{"compound": "Ir12Co2Ni", "space_group": "I4/m", "method": "PET-OMat-S (machine-learned potential)", "energy of formation [eV/atom]": 0.00}
{"compound": "MgB7", "space_group": "Imma", "method": "AM05", "remark": "doubtful: it includes the strain energy of another functional's geometry", "energy of formation [eV/atom]": -0.13}
{"compound": "Ca2MgRh3", "space_group": "#194", "method": "BLYP", "remark": "doubtful: it includes the strain energy of another functional's geometry", "energy of formation [eV/atom]": -0.62}
{"compound": "TiCu4", "space_group": "I4/m", "measured": "TiCu4 (Pnma): formation enthalpy = -27.65 kJ/mol (calorimetry)", "method": "RPA@r2SCAN", "remark": "doubtful: it includes the strain energy of another functional's geometry", "energy of formation [eV/atom]": -0.07}
{"compound": "PbO", "space_group": "#186", "system": "isolated sheet, 1-layer slab", "method": "vdW-DF-cx", "remark": "doubtful: it includes the strain energy of another functional's geometry", "energy of formation [eV/atom]": -1.00}
{"compound": "Hf2PtSi3", "space_group": "#69", "method": "PET-OMat-S (machine-learned potential)", "energy of formation [eV/atom]": -0.66}
{"compound": "SrRh2Zn2", "space_group": "#139", "method": "r²SCAN", "energy of formation [eV/atom]": -0.35}
{"compound": "Y5Bi4Se", "space_group": "#87", "method": "r2SCAN+SOC", "remark": "doubtful: it includes the strain energy of another functional's geometry", "energy of formation [eV/atom]": -1.29}